Computed values

| compound | symmetry | system | method | remark | net magnetic moment [μB/atom] | experiment |
|---|---|---|---|---|---|---|
| Sr2TiFeO6 | No. 225 | -1.5% axial strain in the [110] direction | DFT (r2SCAN) | doubtful: the run may have ended in a false, metastable or unconverged electronic or spin state | 0.27 | - |
| HfMn6Ga6 | No. 191 | - | DFT (r2SCAN) | - | 1.08 | - |
| IrWO5 | No. 38 | (001) biaxial strain, ε = -0.8% | DFT (PBE) | - | 0.00 | - |
| W7Co | No. 12 | - | r²SCAN+rVV10 | not the ground state | 0.28 | - |
| AgCoO2 | No. 123 | at 16 GPa | DFT (PBEsol) | not the ground state | 0.77 | - |
| SrPbRu2O6 | Fm-3m | on the lattice of SrCaRu2O6 | DFT (PBE) | doubtful | 0.35 | - |
| GeVCSn | No. 156 | in the unit cell of GeTaCSn | DFT (PBE) | - | 0.39 | - |
| tetragonal SrRuO3 | No. 140 | (100) biaxial strain, ε = -1.6% | DFT (PBEsol) | - | 0.33 | unstrained SrRuO3 (orthorhombic distorted perovskite (GdFeO3 type), Pnma): saturation moment per atom 0.28 μB (high-field magnetization) |
| Hf3VCN3 | Amm2 | +4.5% shear strain between [010] and [001] | LAK | - | 0.25 | - |
| MnZnO2 | No. 156 | (0001) biaxial strain, ε = +3% | PBE+U | - | 1.25 | - |
| MoVSe4 | P-6m2 | on the lattice of MoVS4 | rev-vdW-DF2 | - | 0.06 | - |
| Ba3CoIrO6 | No. 15 | - | PBE+U | - | 0.18 | - |